First-principles data

hexagonal zirconium monophosphide / DFT-r2SCAN / resistivity ρ at 300 K 30 micro-ohm cm
LuPt2CdSb2 (space group P-4m2) / DFT-r2SCAN / volume 23 A^3/atom
tungsten dioxide (space group I41/amd) / DFT-r2SCAN / volume 11 A^3/atom; vs experiment: WO2 (P21/c): volume = 11.09 Å³/atom (diffraction)
Mg2Pt (space group P4/mmm) / DFT-r2SCAN / magnetic moment 0.0 Bohr magnetons per atom
Cu2ZnGeSe4 (space group I-4), gap: HSE06, wavelength: 954, thickness: 500 / r2SCAN with independent particles and HSE06's gap / ε_∞ (IPA) 9.52
niobium ditelluride (space group Fd-3m) / r2SCAN+rVV10 / minimum plasma frequency over all directions 2.91 eV / maximum plasma frequency over all directions 2.91 eV / √⟨v_F²⟩ 3.55 10⁵ m/s / resistivity–MFP product 21.6 10⁻¹⁶ Ω m² / minimum ρλ over the transport axes 21.6 10⁻¹⁶ Ω m² / resistivity–mean free path product along the least favorable axis 21.6 10⁻¹⁶ Ω m²
Ca2In3I7 (space group Immm) / optB86b-vdW / formation energy per atom -1.0 eV/atom
B2 PdAl (space group Pm-3m) / DFT-r2SCAN / ρ_calc 7.80 g/cm^3 / cohesive energy E_c 4.74 eV/atom / DOS(E_F) 0.297 per eV per atom; vs experiment: density = 7.812 g/cm³ (cubic, phase stable above 1128 K, X-ray)
MoPd3Cu2H (space group Pmm2) / DFT-r2SCAN / largest atomic magnetic moment 0.31 μ_B / magnetisation μ_0M 0.00 T / absolute spin polarisation at the Fermi level 0.0 % / energy gain of the FM state over the most stable alternative spin configuration -5.3 meV per magnetic atom
BiSn2Te2 (space group R3m) / DFT-r2SCAN / formation energy per atom -0.1 eV/atom
zirconium germanate (space group I41/amd) / DFT-r2SCAN / ρ_calc 5.35 g/cm^3 / energy relative to competing phases 20 meV/atom / cohesive energy E_c 6.27 eV/atom
ZrSnO4 (space group Pmn21) / r2SCAN+rVV10 / CBM effective mass 0.44 m0
cesium hexafluorotantalate (space group R-3) / HSE06, on the structure from r2SCAN+rVV10 / ε_∞ (HSE06) 2.16
trigonal potassium hexafluorogermanate / DFT-r2SCAN / ε_∞ 2.03 / lowest zone-centre optical mode frequency 87 cm^-1 / top of the phonon spectrum at Γ with the LO–TO correction applied 646 cm^-1
Na2ReP2 (space group Ibam) / r2SCAN+rVV10 / magnetic moment 0.0 Bohr magnetons per atom
LiCaCl3 (space group C2/m) / DFT-r2SCAN / ρ_calc 2.03 g/cm^3 / energy relative to competing phases 19 meV/atom / cohesive energy E_c 3.96 eV/atom
sodium hexafluorohafnate (space group P-31m) / DFT-r2SCAN / ε_∞ 2.00 / lowest zone-centre optical mode frequency 84 cm^-1 / top of the phonon spectrum at Γ with the LO–TO correction applied 589 cm^-1
La2BeO4 (space group Pnma) / DFT-r2SCAN / ρ_calc 5.55 g/cm^3 / energy relative to competing phases 127 meV/atom / cohesive energy E_c 6.64 eV/atom
SrCaN (space group R3m) / DFT-r2SCAN / transparency bandwidth above the lowest plasmon energy 0.35 eV / energy width of the hyperbolic regime 0.88 eV / chroma 7 / lightness L* 53 / red–green coordinate a* 4 / CIE b* -6
Ti3In4 (space group I4/mmm) / DFT-r2SCAN / magnetic moment 0.0 Bohr magnetons per atom
CsPb2Nb3O10 (space group P4/mmm) / DFT-HSE06 / magnetic moment 0.0 Bohr magnetons per atom
Lu2IrH2 (space group I4/mmm) / r2SCAN, harmonic / r2SCAN frequency of the lowest optical mode at Γ (negative values denote imaginary frequencies) 102 cm^-1 / max. phonon frequency at q = 0 (r2SCAN, without NAC) 1199 cm^-1 / softest cell-doubling zone-boundary phonon in r2SCAN (imaginary frequencies given as negative) 63 cm^-1 / wavenumber of the largest imaginary mode at the r²SCAN level (written as negative, 0 if absent) 0 cm^-1 / maximum phonon frequency (r2SCAN) 1207 cm^-1 / mean phonon wavenumber at the r²SCAN level 512 cm^-1
ScI2F (space group Immm) / DFT-HSE06 / calculated band gap E_g 2.5 eV
indium selenide chloride (space group P21/m) / DFT-HSE06 / calculated band gap E_g 2.3 eV
chalcopyrite copper indium telluride / DFT-HSE06 / calculated minimum vertical gap between the valence and conduction bands 0.88 eV; vs experiment: band gap = 0.96 eV
CaB2C2 (space group P4/mbm) / DFT-HSE06 / calculated band gap E_g 0.0 eV
cesium auride (space group Pm-3m) / r2SCAN+rVV10 / ρ_calc 7.45 g/cm^3 / cohesive energy E_c 2.61 eV/atom; vs experiment: density = 7.065 g/cm³ (CsCl type)
Rb2PbGeBr6 (space group P21) / DFT-r2SCAN / volume 35 A^3/atom
RbK2Ba3P3 (space group Amm2) / r2SCAN+rVV10 / calculated band gap E_g 0.9 eV
CaZn(SeO3)2 (space group P21/c) / DFT-HSE06 / calculated minimum vertical gap between the valence and conduction bands 5.58 eV
CsK3Se2 (space group Pn-3m) / r2SCAN+rVV10 / ρ_calc 2.78 g/cm^3 / energy relative to competing phases 63 meV/atom / cohesive energy E_c 2.74 eV/atom
Ca3SiBr3 (space group Pm-3m) / DFT-PBEsol / magnetic moment 0.0 Bohr magnetons per atom